{"compound": "tridymite-type aluminium phosphate", "space_group": "P63mc, #186", "system": "biaxially strained by +1.2% in the (0001) plane", "method": "PBE+D4", "mean atomic volume [Å³/atom]": 18.1, "experiment": "unstrained AlPO4 (P3121): volume = 12.86 Å³/atom (diffraction)"}
{"compound": "zinc(II) oxide (ZnO)", "space_group": "P42/mnm, #136", "method": "PBE+D3(BJ)", "lowest optical-branch frequency at the BZ center (negative for an imaginary mode) [cm-1]": 36.93}
{"compound": "BaSrZr2O6", "space_group": "P4/mmm", "system": "+1.2% biaxial strain in the (001) plane", "method": "rigid-ion Morse (force field)", "mean atomic volume [Å³/atom]": 14.9}
{"compound": "Cu", "space_group": "Fm-3m", "method": "r²SCAN", "transverse wave speed cT in a polycrystalline solid [km/s]": 2.511, "elastic Debye temperature θD [K]": 372.6, "experiment": "transverse speed of sound = 2245 m/s (polycrystal, unstressed, polarized perpendicular to later stress axis, EMAR), Debye temperature = 315 K (3-layer polytype, calorimetric, Debye curve fitted where Cm = half of 3R)"}
{"compound": "O4 Ru1 Ta1", "space_group": "Cmmm, #65", "method": "GGA-PBE", "density of states within about 0.2 eV of the Fermi energy [states/eV per atom]": 0.596}
{"compound": "Ga1 Li1 P2 Sr1", "space_group": "I-4m2, #119", "method": "GW (G0W0@PBE)", "computed band gap [eV]": 1.24}
{"compound": "ErZn5", "space_group": "P6/mmm", "system": "-1.5% uniaxial strain along [0001]", "method": "GGA-PBE", "remark": "doubtful: the cells may be in different spin or electronic states, so their differences needn't come from the stated change", "magnetic moment [μB/atom]": 0.43}
{"compound": "Cd3 S3 Se2 Zn2", "space_group": "Cm, #8", "system": "+2.25% uniaxial strain parallel to [001]", "method": "r²SCAN", "electron effective mass [mₑ]": 0.14}
{"compound": "B-type Sc2O3", "space_group": "C2/m", "method": "GGA-PBEsol", "computed lowest direct bandgap [eV]": 3.762, "experiment": "Sc2O3 (Ia-3): band gap = 6.0 eV (approximate)"}
{"compound": "H1 S2 Ti1", "space_group": "Cmcm, #63", "method": "PET-OMat-S (machine-learned potential)", "bulk modulus B [GPa]": 72}
{"compound": "Mg1 O4 Y2", "space_group": "I4/mmm, #139", "system": "at 8 gigapascals", "method": "HSE06@PBE", "computed band gap [eV]": 4.79}
{"compound": "Ba1 Br2 F2 Mg1", "space_group": "Cm, #8", "system": "at the lattice parameters of BaMgF2Cl2", "method": "r²SCAN", "electron effective mass [mₑ]": 0.81}
{"compound": "Ba2AsSbS6", "space_group": "Fm-3m", "method": "GGA-PBE", "density of states within about 0.2 eV of the Fermi energy [states/eV per atom]": 0.438}
{"compound": "Ge1 O8 Si3", "space_group": "Pmmm, #47", "system": "biaxially strained by +1.6% in the (001) plane", "method": "GGA-PBEsol", "mean atomic volume [Å³/atom]": 8.5}
{"compound": "cobalt(II) selenide (CoSe)", "space_group": "P63/mmc, #194", "system": "-2.4% uniaxial strain parallel to [0001]", "method": "r²SCAN", "density of states within about 0.2 eV of the Fermi energy [states/eV per atom]": 0.819, "E(ε) − E(0) [meV/atom]": 3.129, "axial stress under uniaxial loading (tensile positive) [GPa]": -3.006}
{"compound": "hexagonal WC", "space_group": "P-6m2", "method": "GGA-PBEsol", "cell length a [Å]": 2.901, "c [Å]": 2.831, "theoretical density [g/cm^3]": 15.76, "mean nearest-neighbour distance [Å]": 2.193, "closest interatomic contact involving tungsten [Å]": 2.193, "experiment": "a = 2.92, c = 2.85 Å (hexagonal), density = 15.6 g/cm³ (hexagonal)"}
{"compound": "O4 V1 Zr1", "space_group": "Pmc21, #26", "system": "FM ordering", "method": "GGA-PBEsol", "mean atomic volume [Å³/atom]": 17.4}
{"compound": "tantala (Ta2O5)", "space_group": "Cmmm, #65", "method": "PET-MAD-S 1.6 (machine-learned potential)", "mean atomic volume [Å³/atom]": 13.8, "experiment": "Ta2O5 (Pmmm): volume = 12.73 Å³/atom (diffraction)"}
{"compound": "cubic PTO", "method": "GGA-PBEsol", "mean atomic volume [Å³/atom]": 12.1, "experiment": "PbTiO3 (P4mm): volume = 12.68 Å³/atom (298 K, diffraction)"}
{"compound": "As2 Ge2 Te5", "space_group": "P-3m1, #164", "system": "at 0.5 gigapascals", "method": "r²SCAN", "remark": "doubtful: the gap is so narrow that the bands may be inverted", "electron effective mass [mₑ]": 0.08}
{"compound": "Mn6PtNiN2", "space_group": "P4/mmm", "system": "+1.2% biaxial strain in the (001) plane", "method": "DFT-LDA", "cell length a [Å]": 3.707, "c [Å]": 7.275, "theoretical density [g/cm^3]": 10.15, "mean nearest-neighbour distance [Å]": 1.985, "shortest N nearest-neighbour distance [Å]": 1.805, "distance from nitrogen to the furthest atom in its first coordination sphere [Å]": 1.854}
{"compound": "Ge1 Si1 W1", "space_group": "I4mm, #107", "system": "biaxially strained by +3% in the (001) plane, cell otherwise fixed", "method": "GGA-PBEsol", "mean nearest-neighbour distance [Å]": 2.633, "shortest Ge nearest-neighbour distance [Å]": 2.618, "distance from germanium to the furthest atom in its first coordination sphere [Å]": 2.748}
{"compound": "Al2 Ga1 N3", "space_group": "Cmc21, #36", "system": "biaxially strained by -2.4% in the (001) plane, cell otherwise fixed", "method": "GGA-PBEsol", "static dielectric constant ε0": 8.7}
{"compound": "In2 N4 Sc1 Y1", "space_group": "Cmmm, #65", "method": "MACE-MPA-0 (machine-learned potential)", "mean atomic volume [Å³/atom]": 13.1}